DFT results

HSE06 gives the (001) surface of α-cristobalite GeO2 (space group P41212) (7.2 Å film) a calculated bandgap energy of 3.97 eV. As measured, bulk GeO2 (rutile, P42/mnm) has a band gap of 4.68 eV (10 K, optical absorption). r2SCAN gives the (010) surface of Co2NiSi2Ti (space group #11) (5.4 Å thin film) an E_vac − EF of 4.69 eV. r2SCAN gives Cd at the In position (CdIn) in Ca3InPt8 (space group #160) (site fraction 1/4) a substitution energy E_sub of 0.09 eV. r2SCAN gives MnTa5 (space group #65) a volumetric mass density of 15.79 g/cm^3, an average nearest-neighbor distance of 2.725 Å, a lattice constant a of 4.619 Å, a cell length b of 13.60 Å, a c lattice constant of 3.214 Å and an average distance between Ta and its 8 nearest neighbours of 2.813 Å. PBEsol gives the (001) surface of CoCu2Al8 (space group C2/m) (5.0 Å film) a density of states within about 0.2 eV of the Fermi energy of 0.399 states/eV per atom. OFR2 gives CuMgNiY (space group #216) (remark: doubtful: it includes the strain energy of another functional's geometry) a formation energy per atom of -0.19 eV/atom. SG4 gives the (010) surface of Hf2NiGe2 (space group C2/m) (5.9 Å film) (remark: doubtful: it includes the strain energy of another functional's geometry) a surface energy per unit area of 2.37 J/m^2. r2SCAN predicts that Al4Cd3Ga4LiTi4 (space group #42) has a volumetric mass density of 5.853 g/cm^3, an average nearest-neighbor distance of 2.780 Å, a lattice constant a of 7.868 Å, a cell length b of 8.172 Å, a c lattice constant of 16.28 Å and an average distance between Cd and its 12 nearest neighbours of 2.862 Å. HSE06 predicts that a neutral O interstitial (O_i) in BaO12Sc2Se4 (space group #2) (38-site supercell) has a calculated largest Eg near the Fermi energy of 5.500 eV and a calculated E_LUMO − E_HOMO of 5.500 eV. r2SCAN predicts that Re at a substitutional site (ReGe) (site 1 of 2) in Ge (germanium) (space group #96) (site fraction 1/48) (remark: doubtful) has a substitution energy E_sub of 3.24 eV. PBEsol gives Fe at the Co position (FeCo) (site 3 of 3) in Co7IrSi8 (space group #146) (site fraction 1/14) a substitution energy E_sub of 0.28 eV. r2SCAN predicts that the (100) surface of BaAu2GaGe (space group P4/nmm) (6.9 Å film) has a surface energy per unit area of 0.77 J/m^2. WC predicts that a sheet of Sn3S2Se4 has a hole effective mass mh* harmonically averaged over directions of 0.394 m_e. HSE06 gives UHg2 (space group P6/mmm) a total magnetic moment per atom of 1.10 μB per atom. r2SCAN gives AsGaInP (space group #25) a lattice constant a of 4.066 Å, a cell length b of 4.081 Å and a c lattice constant of 11.64 Å. MS-PBEl gives Mn5Nb4Zr (space group #123) (remark: doubtful: it includes the strain energy of another functional's geometry) a formation energy per atom of -0.15 eV/atom. r2SCAN predicts that Pt2Cu3Al4 (space group P2/m) has a lattice constant a of 5.082 Å, a cell length b of 4.054 Å and a c lattice constant of 6.813 Å. r2SCAN gives Rh substituting for Nb in NbIr (space group P4/mmm) (6.25% Rh) a density of states within about 0.4 eV of the Fermi energy of 0.706 states/eV per atom. optB88-vdW predicts that a (110) film of TiMo2 (about 11 Å thick, with Nb for the outermost Ti) has an E_vac − EF of 4.61 eV. PBEsol+DMFT predicts that MnZn (space group Pm-3m) has a long-time d-shell moment in the paramagnet (maximum over sites) of 2.911 Bohr magnetons and a largest instantaneous d-shell magnetic moment of 3.181 Bohr magnetons. r²SCAN+D3(BJ) gives a neutral vacant N site (Va_N) in N2RbV (space group #227) (32-site supercell) (remark: doubtful: the moment doesn't fit the electron count, so bands are partly filled on this k-mesh) a total magnetic moment per cell of 0.871 Bohr magnetons and a largest local magnetic moment (spin contribution) of 0.127 Bohr magnetons. PBEsol gives Ag3Al6Au5 (space group #38) a formation energy per atom of -0.30 eV/atom. r²SCAN+SOC predicts that Hf at the Ta position (HfTa) in A15 AuTa3 (site fraction 1/24) (remark: doubtful: the average over energy may be far from the value at the Fermi level itself, and can even change the other way) has a density of states within about 0.4 eV of the Fermi energy of 0.997 states/eV per atom. SevenNet-0 (machine-learned potential) gives Al2Ba2NP2 (space group #139) a volume of 24.9 Å³/atom.